Calculated properties

According to PBEsol, Cd4SSe3 (I-42m) has a cell volume per atom of 27.2 Å^3/atom.

At the PET-OMAD-S (machine-learned potential) level, rock-salt LaSe (Fm-3m) shows a cell volume per atom of 27.3 Å^3/atom. Experiment gives it a volume of 27.60 Å³/atom (diffraction).

At the r2SCAN+rVV10 level, Sn2Pb2S2TeSe (Pm) shows a cell volume per atom of 28.5 Å^3/atom.

According to SevenNet-l3i5 (machine-learned potential), NiLa3O (Pm-3m) has a cell volume per atom of 25.8 Å^3/atom.

At the PET-OMAD-S+D3(BJ) (machine-learned potential) level, Li2AgAuTiS4 (I222) shows a cell volume per atom of 18.4 Å^3/atom.

At the PBEsol level, Si3Sn (C2/m) shows a cell volume per atom of 23.2 Å^3/atom.

According to PET-OMat-S (machine-learned potential), Na2MnSnCl6 (R3) has a cell volume per atom of 26.2 Å^3/atom.

At the SevenNet-0 (machine-learned potential) level, Sr4CdAg3In4 (Pm) shows a cell volume per atom of 28.7 Å^3/atom.